Computed values

formula & space group & lab value & method & result \\
\hline
KBaLaTeO$_{6}$ & P2$_{1}$, #4 & - & r2SCAN & net moment 0.00 μB per atom \\
HfTaTc$_{2}$ & Fm$\bar{3}$m, #225 & - & r2SCAN & bulk modulus 233 GPa \\
Heusler Ir$_{2}$MnGa & - & - & r2SCAN & volume 13.9 Å³ per atom \\
ScAlP$_{2}$ & I$\bar{4}$2d, #122 & - & r2SCANh & calculated least direct gap 2.40 eV; density 2.40 g/cm³; energy above competing phases 329 meV/atom \\
β-GaO(OH) & - & GaO(OH) (Pnma): volume = 8.19 Å³/atom (diffraction) & r2SCAN & volume 7.9 Å³ per atom \\
Lu$_{5}$Nb$_{3}$Ir$_{6}$B$_{4}$ & Pmmm, #47 & - & r2SCAN & net moment 0.00 μB per atom \\
Sc$_{4}$Fe$_{2}$AlSi$_{3}$ & Cm, #8 & - & r2SCAN & largest atomic moment 1.90 μB; magnetisation 0.00 T; size of the spin polarisation at Fermi level 12 %; lead of parallel spins over the best other order -71.2 meV per magnetic atom \\
ordered LiI$_{0.75}$Br$_{0.25}$ & I$\bar{4}$2m, #121 & - & r2SCAN+rVV10 & calculated band gap 4.83 eV \\